{"formula": "zincblende Si0.5Ge0.5", "case": "neutral vacant germanium site, 32-atom cell, Ge-rich growth conditions", "xc": "r2SCAN+rVV10", "defect formation enthalpy ΔH_f [eV]": 4.15}
{"formula": "Al2GaIn2As5", "sg": "R3m, #160", "xc": "MACE-MPA-0 (machine-learned potential)", "second-order elastic constant C44 [GPa]": 22.05}
{"formula": "ZnTe", "sg": "F-43m", "case": "(110) surface, 17.5 Å film", "experiment": "ionisation energy = 5.75 eV ((110) face)", "xc": "HSE06@PBE", "VBM depth below vacuum [eV]": 5.63}
{"formula": "SnTiSe4", "sg": "C2/m, #12", "xc": "DFT-LDA", "formation energy [eV atom⁻¹]": -0.72}
{"formula": "TaTiC2", "sg": "R-3m, #166", "case": "(10-10) facet, film 5.4 angstroms in thickness", "xc": "GGA-PBEsol", "surface energy per unit area [J/m²]": 4.20}
{"formula": "Ni3FeB4", "sg": "Pm, #6", "xc": "r²SCAN", "density of states N(E) averaged over approximately E_F ± 0.4 eV [states/eV per atom]": 0.318, "spin polarisation in the vicinity of the Fermi level [%]": -9.03, "largest on-site spin moment [μB]": 1.646}
{"formula": "Al2Nb3HfC2", "sg": "P3m1, #156", "case": "neutral niobium-on-hafnium antisite, 32-atom host supercell", "xc": "rev-vdW-DF2", "density of states N(E) averaged over approximately E_F ± 0.4 eV [states/eV per atom]": 0.359}
{"formula": "VLi6Br2Cl6", "sg": "Fm-3m, #225", "xc": "GGA-PBE", "computed electronic band gap [eV]": 1.63}
{"formula": "Al4Li9", "sg": "P-1, #2", "case": "(100) facet, film 8.7 angstroms in thickness", "xc": "GGA-PBE", "mean nearest-neighbour distance [Å]": 2.687, "distance between the top and bottom atomic planes of the slab [Å]": 8.502, "minimum interatomic distance [Å]": 2.611}
{"formula": "SnSSe", "sg": "P3m1, #156", "case": "2D slab, 4L", "xc": "PBE+D3(BJ)", "mean nearest-neighbour distance [Å]": 2.642, "out-of-plane distance between the outermost atoms [Å]": 20.93, "average interlayer distance d [Å]": 5.968}
{"formula": "CdSnO3", "sg": "R32", "case": "Al substituting for Sn, 1 in 6", "xc": "GGA-PBE", "net spin magnetic moment per cell [μB]": 1, "largest on-site spin moment [μB]": 0.098}
{"formula": "Co3Cu2", "sg": "C2/m", "case": "(001) surface, 7.9 Å film", "xc": "GGA-PBEsol", "surface energy per unit area [J/m²]": 2.37}
{"formula": "bismuth iodide (BiI3)", "sg": "P-31m, #162", "experiment": "BiI3 (R-3): formation enthalpy = -151 kJ/mol (298 K)", "xc": "PBE+D3(BJ)", "formation energy [eV atom⁻¹]": -0.80}
{"formula": "AlCu2Ni", "sg": "P3m1, #156", "case": "(11-20) facet, film 4.0 angstroms in thickness", "xc": "GGA-PBE", "electron work function [eV]": 4.47}
{"formula": "ordered Ga0.5Al0.5", "sg": "Cm, #8", "case": "(010) facet, film 7.4 angstroms in thickness", "xc": "GGA-PBEsol", "mean nearest-neighbour distance [Å]": 2.785, "distance between the top and bottom atomic planes of the slab [Å]": 5.837, "minimum interatomic distance [Å]": 2.758}
{"formula": "SnSiGe2O8", "sg": "P-1, #2", "xc": "SevenNet-0 (machine-learned potential)", "K_0 [GPa]": 213}
{"formula": "wurtzite magnesium selenide", "sg": "P63mc, #186", "case": "(10-10) facet, film 3.7 angstroms in thickness", "xc": "DFT-LDA", "remark": "doubtful: it includes the strain energy of another functional's geometry", "surface energy per unit area [J/m²]": 0.50}
{"formula": "AlZnPd", "sg": "F-43m, #216", "xc": "GGA-PBEsol", "formation energy [eV atom⁻¹]": -0.40}
{"formula": "ilmenite-type LiNbO3", "sg": "R-3", "case": "(10-11) surface, 13.0 Å film", "experiment": "LiNbO3 (R3c): electron affinity = 1.5 eV", "xc": "rev-vdW-DF2", "EA [eV]": 4.05}
{"formula": "SbNiO3", "sg": "R3, #146", "xc": "r2SCAN+rVV10", "largest on-site spin moment [μB]": 1.616}
{"formula": "Pd2SrAs2", "sg": "I4/mmm, #139", "case": "barium-on-strontium substitution, 1 of 5 replaced", "xc": "r²SCAN", "substitution energy E_sub [eV]": 0.11}
{"formula": "In3GaTe2Se2", "sg": "P3m1", "case": "As substituting for Se (next to 3 Ga), 1 in 8", "xc": "DFT-LDA", "remark": "doubtful: it includes the strain energy of another functional's geometry", "substitution energy E_sub [eV]": 0.88}
{"formula": "ScYF6", "sg": "Fm-3m, #225", "case": "zirconium-on-yttrium substitution, 1 of 4 replaced", "xc": "revPBE", "net spin magnetic moment per cell [μB]": 1, "largest on-site spin moment [μB]": 0.529}
{"formula": "LuAP (LuAlO3)", "sg": "I4/mcm, #140", "xc": "GGA-PBE", "volume [Å^3/atom]": 10.1}
{"formula": "SnTi2Pb3O9", "sg": "Pm, #6", "case": "neutral vacant lead site (site 3 of 3), 30-atom supercell, referenced to the pure elements", "xc": "GGA-PBEsol", "remark": "doubtful: it includes the strain energy of another functional's geometry", "defect formation enthalpy ΔH_f [eV]": 3.96}
{"formula": "AlNiPdMn", "sg": "P4mm, #99", "case": "(110) facet, film 6.3 angstroms in thickness", "xc": "GGA-PBE", "mean nearest-neighbour distance [Å]": 2.490, "distance between the top and bottom atomic planes of the slab [Å]": 4.349, "minimum interatomic distance [Å]": 2.378}
{"formula": "Al3As2Sb", "sg": "Imm2", "xc": "GGA-PBE", "a [Å]": 4.168, "b [Å]": 12.50, "lattice constant c [Å]": 5.893, "density ρ [g/cm^3]": 3.812, "mean nearest-neighbour distance [Å]": 2.515, "average distance between Al and its 4 nearest neighbours [Å]": 2.555}
{"formula": "caesium dichloroiodide (CsICl2)", "sg": "R-3m, #166", "experiment": "formation enthalpy = -511 kJ/mol (powder, reaction calorimetry with aqueous silver nitrate)", "xc": "MACE-MPA-0 (machine-learned potential)", "formation energy [eV atom⁻¹]": -1.28}
{"formula": "Al2GaInO6", "sg": "Cm, #8", "xc": "GGA-PBEsol", "formation energy [eV atom⁻¹]": -2.41}
{"formula": "Sn2GeSeTe2", "sg": "P3m1, #156", "xc": "GGA-PBEsol", "K_0 [GPa]": 44}
{"formula": "ordered Cd0.25Zn0.75Te", "sg": "P3m1, #156", "case": "neutral cadmium interstitial, 32-atom supercell, referenced to the pure elements", "xc": "PET-OMat-S (machine-learned potential)", "defect formation enthalpy ΔH_f [eV]": 1.63}
{"formula": "L11 NiCu", "sg": "R-3m", "case": "(11-20) surface, 6.2 Å film", "xc": "EAM (force field)", "surface energy per unit area [J/m²]": 2.79}